Simulation summary

HSE06 predicts that Th2N2Se (No. 164) has a formation energy of -2.1 eV/atom.

r2SCAN, from the optical spectrum predicts that Sr2Pt2Cd (No. 71) has a plasma energy of the free electrons of 4.66 eV.

r2SCAN gives Li2GeN2 (No. 122) a formation energy of -0.6 eV/atom.

HSE06+D3 predicts that antimony arsenide (SbAs) (No. 186) has a net magnetic moment of 0.0 μB/atom.

r2SCAN gives Li2Hg (No. 191) a volume of 17 Å³/atom.

HSE06 predicts that Ba5O4(O2) (No. 8) has a computed band gap of 3.5 eV.

r2SCAN gives RbBa4B3N6 (No. 229) a net magnetic moment of 0.0 μB/atom.

PBEsol, harmonic predicts that yttrium diselenide (YSe2) (No. 129) has a lowest optical phonon at Γ (negative if imaginary) by PBEsol of 84 cm⁻¹, a highest phonon at Γ without the LO shift by PBEsol of 216 cm⁻¹, a lowest phonon among the waves that double the cell (negative if imaginary) by PBEsol of -61 cm⁻¹, a most imaginary phonon (negative, or 0 if there is none) by PBEsol of -61 cm⁻¹ and a top of the phonon spectrum by PBEsol of 216 cm⁻¹.

phonons alone in r2SCAN, at 300 K predicts that Ni2BeSi2 (No. 164) has a mean free path of electrons at 300 K in r2SCAN of 20.9 nm.

r2SCAN predicts that Li12CaGe4 (No. 204) (without spin polarization) has a volume of 24 Å³/atom.

anisotropic Eliashberg theory in PBEsol gives PbNbS2 (No. 194) a superconducting temperature by anisotropic Eliashberg theory of 0.0 K.

Boltzmann equation in PET-OMat, on a structure that the potential relaxed and DFT didn't predicts that TbCuTe2 (P21/c) (temperature: 300) has a share of the lattice thermal conductivity that is tunnelling between modes at 300 K by the Boltzmann equation in a learned potential of 20 %, a share of the heat-carrying phonons' scattering that is by four-phonon collisions at 300 K by the Boltzmann equation in a learned potential of 10 % and a free path beyond which half of the heat is carried at 300 K by the Boltzmann equation in a learned potential of 17.2 nm.

r2SCAN+rVV10 gives Li11Si6As5Te22 (C2) a formation energy of -0.4 eV/atom.

HSE06 gives antiperovskite Rb3AuO (Pm-3m) a formation energy of -0.6 eV/atom.

r2SCAN+rVV10 predicts that LiCaN (No. 216) has a formation energy of -0.8 eV/atom. In experiments on LiCaN (Pnma), the formation enthalpy is -217 kJ/mol (powder, high-temperature oxide melt drop solution calorimetry).

rev-vdW-DF2 gives 1T-Sc2CCl2 (P-3m1) a net magnetic moment of 0.0 μB/atom.

r2SCAN predicts that KNa2Au3Sb2 (No. 166) has a formation energy of -0.5 eV/atom.

r2SCAN+rVV10 gives Rb2Te3 (No. 62) a net magnetic moment of 0.0 μB/atom.

r2SCAN+rVV10 gives RbNbBrCl5 (No. 1) a density of 3.27 g/cm³, an energy above competing phases of 11 meV/atom and a cohesive energy of 3.68 eV/atom.

vdW-DF-cx gives Li2PdF4 (No. 2) a computed band gap of 1.6 eV.

G0W0 with spin-orbit coupling gives RbCl3 (I4/mcm) a computed band gap of 5.1 eV.

r2SCAN gives Ta2NiH2 (No. 139) a density of 13.68 g/cm³, a cohesive energy of 5.20 eV/atom and a states at Fermi level of 0.46 per eV per atom.

PBEsol gives Ca3CuCd5 (P-3m1) a density of 6.00 g/cm³ and a states at Fermi level of 0.51 per eV per atom.

r2SCAN+rVV10 predicts that Be3B (No. 63) has a formation energy of 0.0 eV/atom.

r2SCAN gives ScAu2Be2 (I4/mmm) a computed band gap of 0.0 eV.

r2SCAN+rVV10 predicts that K3ScCl6 (No. 14) has a volume of 27 Å³/atom.

r2SCAN+rVV10 gives YBr2 (I4/mmm) a least plasma energy over polarisations of 0.58 eV, a share of sunlight that a flat surface absorbs of 72 %, a plasmonic quality −ε1/ε2 at 633 nm of 0.00, a reflectance at 633 nm of 35 % and a share of daylight that a film 10 nm thick passes of 83 %.

r2SCAN+rVV10 predicts that HgTeO4 (No. 13) has a computed Kane energy of the transition across the least direct gap of 0.15 eV.

r2SCAN predicts that KLa2CuTeS3 (No. 63) has a net magnetic moment of 0.0 μB/atom.

r2SCAN predicts that AgAuBr2 (No. 12) has a hole mass in the heaviest direction of 1.22 mₑ, a holes' distance to the next band at their edge of 0.72 eV, an electrons' least distance to the next band, among the states near their edge of 1.48 eV, a holes' least distance to the next band, among the states near their edge of 0.65 eV and a mean hole mass within the layers in r2SCAN of 0.58 mₑ.

rev-vdW-DF2 gives SnTe (R3m) a volume of 32 Å³/atom. As measured, SnTe (Fm-3m) has a volume of 31.45 Å³/atom (diffraction).

r2SCAN predicts that KNa2(IO3)3 (P3c1) (remark: without LO-TO splitting) has a highest zone-center phonon frequency of 796 cm-1.